In the lab, S (Fddd) at ambient pressure shows a band gap of 2.65 eV (direct). Calculations on rhombohedral sulfur (R-3) (pressure: 0.5 GPa) with HSE06+D3 yield a calculated bandgap energy of 3.31 eV. In experiments on unstrained SrCuO2 (phase not stated), the optical gap is 1.8 eV (charge-transfer gap). Calculations on infinite-layer SrCuO2 (shear strain of +4.5% between the [110] and [001] directions) with HSE06 yield a calculated bandgap energy of 0.00 eV. Calculations on Hf6Nb2WIn3 (Cmmm) with PBEsol yield a calculated bandgap energy of 0.00 eV. With HSE06, we obtain for Mg3HfZr2N6 (C2/m) a calculated bandgap energy of 2.10 eV. With HSE06, we obtain for CaAg3Ga2 (Cmmm) (-2% biaxial strain parallel to (001)) a calculated bandgap energy of 0.00 eV. Calculations on KGaO2 (P63/mmc) (on the lattice of KScO2) with HSE06 yield a calculated bandgap energy of 3.84 eV. Experimentally, Hg3Te2Cl2 (I213) has a band gap of 2.6 eV. With mBEEF, we obtain for Hg3Te2Cl2 (I213) a calculated bandgap energy of 2.41 eV. Experimentally, Mo2C (hexagonal, L'3 type, P63/mmc) has a band gap of 0 eV (a metal, no gap). With GAM, we obtain for dimolybdenum carbide (Mo2C) (R-3m) a calculated bandgap energy of 0.00 eV. When GaInP2 (phase not stated) is measured, the band gap is 1.8 eV. With DSH, we obtain for GaInP2 (C2/m) a calculated bandgap energy of 1.12 eV. Calculations on Ti4Ni4In2BiSb (I-4) (-1% biaxial strain parallel to (001)) with HSE06 yield a calculated bandgap energy of 0.56 eV. Measurements on CuGaO2 (R-3m) find a band gap of 2.55 eV (powder, optical absorption). With GW (G₀W₀@PBEsol), we obtain for delafossite copper gallium oxide (R-3m) a calculated bandgap energy of 2.15 eV. Calculations on TaAlC2 (P4/mmm) (fixed HfAlC2 cell) with r2SCAN-L yield a calculated bandgap energy of 0.00 eV. With HSEsol, we obtain for TbGeBi (Cmcm) a calculated bandgap energy of 0.00 eV. Calculations on rock-salt magnesium sulfide (Fm-3m) with WC yield a calculated bandgap energy of 2.77 eV. Calculations on Al4P2AsSb (Amm2) (+1.5% biaxial strain in the (001) plane) with HSE06 yield a calculated bandgap energy of 1.29 eV. With PBEsol, we obtain for La2Ni3Ge (P-6m2) (-1% biaxial strain parallel to (0001)) a calculated bandgap energy of 0.00 eV.